GaIn3P3As (Amm2, No. 38), +3% (001) biaxial strain
functional: evGW0@r²SCAN
calculated band-gap energy: 0.95 eV

ZnCoMn2 (P4mm, No. 99), at 10 gigapascals
functional: PBEsol+SOC
magnetization M: 1.43 μB/atom

Al4NP2As (Pmm2, No. 25), uniaxial strain ∥ [001]: +0.5%
functional: HSE
calculated band-gap energy: 1.52 eV

Zn5CdS4Se2 (P3m1, No. 156), shear strain of +3.38% between the [11-20] and [1-100] directions
functional: Stillinger-Weber (force field)
strain energy per atom: 2.488 meV/atom
σ_shear: 1.089 GPa

AuPb2I7 (P-1, No. 2)
functional: GGA-PBEsol
remark: doubtful
electron band mass: 0.46 m_e

Zr6C2B (P-31m, No. 162)
functional: rMS-RPBEl
calculated band-gap energy: 0.00 eV

VCrPt4 (Pmmm), +3% uniaxial strain along [010]
functional: SevenNet-l3i5 (machine-learned potential)
min. optical phonon freq. at Γ (imag. as negative): 45.10 cm-1

AlY2LaN (P4/mmm, No. 123)
functional: r²SCAN
density of electronic states g(E) within roughly 0.4 eV on either side of the Fermi level: 0.421 states/eV per atom
polycrystalline shear modulus in the Voigt-Reuss-Hill approximation: 58.96 GPa
VRH-averaged elastic modulus E: 143.3 GPa
maximum zone-centre vibrational frequency of the computational cell: 382.5 cm-1
νH: 0.215
vL (polycrystal): 5.654 km s⁻¹

Zr6CN5 (P-31m, No. 162)
functional: PET-MAD-S 1.6 (machine-learned potential)
min. optical phonon freq. at Γ (imag. as negative): 168.1 cm-1

BiLaO2Te (I4mm, No. 107)
functional: LDA
electron band mass: 0.17 m_e

PbCd4S3Te2 (R3m, No. 160)
functional: SevenNet-0+D3(BJ) (machine-learned potential)
heat of formation: -0.48 eV atom⁻¹

Al2NiCo5 (I4/mmm, No. 139)
functional: PET-OMat-S (machine-learned potential)
Debye temperature derived from elastic moduli: 365.0 K

AlInV4C2 (P-6m2, No. 187)
functional: GGA-PBEsol
V/N: 12.3 Å³ per atom

Mg4RbSb3 (P4/mmm, No. 123), at 2 gigapascals
functional: MACE-MPA-0 (machine-learned potential)
min. optical phonon freq. at Γ (imag. as negative): 44.90 cm-1

GaSrN (P4/nmm, No. 129)
functional: HSE12s
V/N: 18.6 Å³ per atom

ZrS (P4/nmm, No. 129)
functional: HSE03
V/N: 17.7 Å³ per atom
observed: volume 19.88 Å³/atom (diffraction)